Calculated properties

Crystal, Symmetry, System, Theory, Remark, Result, observed
LaIr2B2N, I4/mmm, "+1.6% uniaxial strain along [001], other dimensions held", SevenNet-0 (machine-learned potential), without LO-TO splitting, ω_max(Γ) 710 cm-1, -
SnPtS2Se2, P2/m, -, r2SCAN+D3(BJ), -, ω_max(Γ) of the simulation cell 313.1 cm-1, -
SrMgZn2Al2, P-3m1, -, WC, -, ΔEf -0.20 eV/atom, -
Hg2Zn2STe2Se, Pm, -, HSE06, -, average volume per atom 28.2 Å³ per atom, -
Au5AgGa, P4/mmm, -, PBEsol, -, modulus of rigidity (Hill average) 20.96 GPa; Young's modulus E in the Hill approximation 59.89 GPa; elastic tensor component C11 163.3 GPa; elastic tensor component C12 135.4 GPa; elastic tensor component C13 129.4 GPa; elastic tensor component C33 147.8 GPa, -
m-LaNbO4, -, "[001] axis strained by +1.6%, remaining dimensions unchanged", HSE06, -, computed band gap 5.37 eV, "unstrained LaNbO4 (monoclinic fergusonite, C2/c): band gap 4.35 eV (powder, UV-vis diffuse reflectance)"
Ca3Zn, Pm-3m, with the lattice vectors of Ca3Mg, HSE06, -, DOS within ~0.2 eV of EF 0.817 states/eV per atom, -
GaS, R-3m, -, r2SCAN+D3(BJ), -, ΔEf -0.82 eV/atom, "GaS (P63/mmc): formation enthalpy -209.3 kJ/mol, or -1.085 eV/atom (298 K)"